Computed values

Compound, Symmetry, Case, Method, Remark, Result, experiment
CdTe, -, -, PBEsol, -, cell volume per atom 34.2 Å3/atom, volume = 34.01 Å³/atom (diffraction)
Cu2Sn2Y, P4/nmm, (001)-plane biaxial strain: -2%, r2SCAN, -, a 4.255 Å; c 10.99 Å; ρ 7.569 g/cm³; avg. NN distance rNN 2.682 Å; shortest Sn–neighbor distance in the first coordination shell 2.484 Å; d_max from Sn to its first coordination shell 2.642 Å, -
IrNi7, Fm-3m, +3% uniaxial strain along [001], PBEsol, -, DOS near EF (about ±0.2 eV) 1.812 states/eV per atom; spin polarization near EF -48.44 %; highest spin magnetic moment among all atomic sites 0.779 μ_B; energy relative to the unstrained structure 5.540 meV/atom; uniaxial tensile stress (negative in compression) 5.680 GPa, -
Cl3FeRb, Pm-3m, -, PBEsol+DMFT, -, max. long-lived d moment (PM state) 3.854 μ_B; maximum equal-time d-shell moment 3.873 μ_B, -
MnSe4Ti, C2/m, -, optPBE-vdW, -, DOS near EF (about ±0.2 eV) 0.381 states/eV per atom; spin polarization near EF -10.59 %; highest spin magnetic moment among all atomic sites 2.861 μ_B, -
GeHgLi2S2Se2, Fmm2, (001)-plane biaxial strain: -1%, WC, doubtful, directionally averaged hole effective mass (harmonic mean) 1.000 m_0, -
BiInZr6, Pm-3, -, r²SCAN+rVV10, -, DOS near EF (about ±0.2 eV) 1.276 states/eV per atom, -
V2MoS6, P-6m2, -, sX-LDA, -, highest spin magnetic moment among all atomic sites 1.607 μ_B, -
Al8Ir, I4/mmm, -, r2SCAN, -, cell volume per atom 15.2 Å3/atom, -
Ga2O5Si, Cmcm, -, PBEsol, -, E_form -2.23 eV per atom, -
NbRh, P2/m, -, PBEsol, -, DOS near EF (about ±0.2 eV) 1.002 states/eV per atom, -
RuY, Pm-3m, uniaxial [111] strain of -0.75%, M11-L, -, DOS near EF (about ±0.2 eV) 0.583 states/eV per atom; average vF 7.818 10⁵ m/s, -
IrTi, Pmma, -, r2SCAN, -, E_form -0.97 eV per atom, -
AlB2LuO6, R-3, -, HSE06, -, calculated band gap Eg 7.76 eV, -
Co5Mn2, R-3m, -, PBEsol, -, DOS near EF (about ±0.2 eV) 1.324 states/eV per atom; spin polarization near EF -39.76 %; highest spin magnetic moment among all atomic sites 1.630 μ_B, -
Ti8Ni, I4/mmm, at 12 GPa, LDA, -, DOS near EF (about ±0.2 eV) 1.618 states/eV per atom, -